Compound  Symmetry  System  measured  Method  Remark  Total magnetic moment per atom [μB/atom]
PdCrSe4  P2/m  -  -  vdW-DF-cx  -  0.41
CoPt2Ni9  P-3m1  +1% biaxial strain in the (0001) plane, other dimensions held  -  DFT-HSE06  -  0.92
V3Mn2ReCo3Pt3  P-1  biaxial ε∥ = -0.75%, (100) plane  -  DFT-PBEsol  doubtful  0.27
TaZrTi2O8  P422  -  -  DFT (LDA)  -  0.08
CoW  Pm-3m  cell parameters taken from CoFe  -  DFT-PBEsol  -  0.00
GdAu2ZnAl  Cmme  -  -  PBE+U  -  0.00
FeIrO4  I41md  -  -  DFT-HSE06  -  0.00
CeNiAl2  Cmcm  -  -  optB86b-vdW+U+SOC  -  0.13
MgVN2  R-3m  in the ferromagnetic phase  -  DFT-HSE06  -  0.25
Fe5Hg  Cmmm  -  -  DFT-PBEsol  -  2.06
CrI3  Pm-3m  -  CrI3 (BiI3 type, R-3): saturation moment per atom 0.775 μB  DFT-PBEsol  -  0.97
W2Co4CuNi  P4/nmm  cell parameters taken from W2Rh4CuNi  -  DFT-r2SCAN  -  0.70
Ag2CoAl3  P4/mmm  -  -  WC  -  0.08
Fe6BSi2  P-62m  -  -  HSEsol  -  1.59
La3Fe2O7  I4/mmm  -  -  r2SCAN-L  -  0.59
ReAu3Cu  C2/c  biaxial ε∥ = -3%, (100) plane  -  DFT-HSE06  doubtful: the cells may differ in a second way, such as a distortion that only some of them made, so their differences needn't come from the stated change  0.52
ZrCrSb  Pnma  uniaxially strained by +1.6% along [010]  -  DFT-r2SCAN  -  0.00
La2FeScSe6  Fm-3m  3 GPa  -  DFT-r2SCAN  -  0.10
MgMnIr2  R-3m  -  -  DFT-r2SCAN  -  0.00
MnZn3Pt12  Im-3m  -  -  optB88-vdW  -  0.24
D019 Fe3Ga  P63/mmc  biaxial ε∥ = -1.5%, (0001) plane  -  AM05  -  1.59
Fe12Ga2SiGe  I4/mmm  spins ferromagnetic  -  DFT-PBEsol  -  1.38
PbLaFeSnO6  Pc  -  -  DFT-r2SCAN  not the ground state  0.50
FeCu  P4/mmm  -  FeCu (alloy, Fm-3m): saturation moment per atom 1.162 μB (0 K, saturation magnetization)  DFT-PBEsol  -  1.25